Simulation summary

KRhS₂ (space group P-3m1, No. 164) by r2SCAN meta-GGA => E_f -0.94 eV per atom
SrMgNiGa (space group R3m, No. 160) by r2SCAN meta-GGA => E_f -0.24 eV per atom
InBNP (space group R3m, No. 160) by r2SCAN meta-GGA => E_f -0.28 eV per atom
indium niobate (space group I-4m2, No. 119) by DFT (PBEsol) => E_f -2.26 eV per atom
carbon diselenide (space group Pa-3, No. 205) by vdW-DF2 => E_f 0.51 eV per atom
MgTiIrTl (space group F-43m, No. 216) by DFT-LDA => E_f -0.21 eV per atom
C40 TiSi2 (space group P6222) by optB88-vdW => E_f -0.39 eV per atom [measured: TiSi2 (Fddd): formation enthalpy -0.5904 eV/atom (powder, high-temperature calorimetry)]
BaSr₂Au₃O₆ (space group C2/m, No. 12) by SevenNet-0 (machine-learned potential) => E_f -1.48 eV per atom
Sr2PCl (space group R-3m) by PET-OMat-S (machine-learned potential) => E_f -1.75 eV per atom
CaAgPO₄ (space group I-4, No. 82) by r2SCAN meta-GGA => E_f -2.31 eV per atom
YTiRuAg (space group P4mm) by vdW-DF2 => E_f -0.37 eV per atom
Mo₄SiC₂P (space group P-6m2, No. 187) by DFT (PBEsol) => E_f -0.24 eV per atom
La2Al2Se (space group R-3m) by DFT-LDA => E_f -1.09 eV per atom
Cs₄BiSb₃N₄ (space group Cm, No. 8) by HSE06 hybrid DFT (remark: doubtful: it relaxed to a cell whose proportions differ from the given one's by over 8%) => E_f -0.22 eV per atom
Rb₂CaMgAs₂ (space group P-4m2, No. 115) by r2SCAN meta-GGA => E_f -0.93 eV per atom
Ag₂Se₃Mo₃O₁₆ (space group C2, No. 5) by r2SCAN meta-GGA => E_f -1.34 eV per atom
Ni₂PbO₄ (space group Fd-3m, No. 227) by r2SCAN+rVV10 => E_f -1.15 eV per atom
Mg4Zn4S7Se (space group P3m1) by DFT-LDA => E_f -1.14 eV per atom
ZrTiNbN3 (space group Imm2) by DFT (PBEsol) => E_f -1.66 eV per atom
Mg₂Ga (space group P6₃/mmc, No. 194) by DFT (PBEsol) => E_f -0.06 eV per atom [measured: Mg2Ga (P-62c): formation enthalpy -27.2 kJ/mol (derived from measured fusion and liquid mixing enthalpies, fusion and mixing calorimetry)]
NaScSeTe (space group R3m, No. 160) by r2SCAN meta-GGA => E_f -1.62 eV per atom
ScNbAl₄ (space group F-43m, No. 216) by RPA@r2SCAN => E_f -0.43 eV per atom
ordered HgS₀.₂₅Se₀.₅Te₀.₂₅ (space group P-4m2, No. 115) by PET-OMat-S (machine-learned potential) => E_f -0.16 eV per atom
MnHfO3 (space group R-3) by vdW-DF-cx (remark: doubtful: it includes the strain energy of another functional's geometry) => E_f -2.73 eV per atom